Simulation summary

At the r2SCAN+D3(BJ) level, Ti$_2$Br$_5$I (space group Amm2) shows a mean atomic volume of 29.7 Å³ per atom.
At the PET-MAD-S 1.6 (machine-learned potential) level, MgSr$_2$Sb$_2$ (space group Cmc2$_1$) shows a mean atomic volume of 34.1 Å³ per atom.
According to optB88-vdW, LiNa$_5$O$_6$ (space group R32) has a mean atomic volume of 12.2 Å³ per atom.
According to r2SCAN+SOC, Ga4BAs3Sb2 (space group R3m) has a mean atomic volume of 23.0 Å³ per atom.
At the BLYP level, In$_6$Mg$_2$SrBa (space group C222) shows a mean atomic volume of 31.7 Å³ per atom.
According to hybrid DFT (HSE06), AgLiTl$_2$Br$_2$Cl$_2$ (space group Pmm2) has a mean atomic volume of 29.4 Å³ per atom.
According to DFT (r2SCAN), Mg$_8$Co (space group P$\bar{6}$2m) has a mean atomic volume of 20.4 Å³ per atom.
At the PET-OMat-S (machine-learned potential) level, IrYSi (space group Pnma) shows a mean atomic volume of 18.1 Å³ per atom.
According to BEEF-vdW, W$_7$CrB$_8$ (space group C2) has a mean atomic volume of 10.3 Å³ per atom.
According to PET-MAD-S 1.6 (machine-learned potential), ZnPdLa (space group Pnma) has a mean atomic volume of 21.5 Å³ per atom.
At the SCAN+rVV10 level, Bi$_2$Te$_2$O (space group C2/m) shows a mean atomic volume of 27.6 Å³ per atom.
According to DFT-PBEsol, CoMo$_2$B$_2$ (space group Immm) has a mean atomic volume of 10.0 Å³ per atom.
According to r2SCAN+rVV10, SrGe$_2$Br$_6$ (space group C2/m) has a mean atomic volume of 31.8 Å³ per atom.
At the DFT-PBEsol level, NaCs$_7$Te$_8$ (space group Cm) shows a mean atomic volume of 41.6 Å³ per atom.
According to DFT (r2SCAN), Ti$_4$Zr$_2$HfSc (space group Amm2) has a mean atomic volume of 20.3 Å³ per atom.
At the PET-MAD-S 1.6 (machine-learned potential) level, Au$_3$CsSe$_2$ (space group C2/m) shows a mean atomic volume of 30.5 Å³ per atom. When Au3CsSe2 (P-3m1) is measured, the volume is 29.64 Å³/atom (diffraction).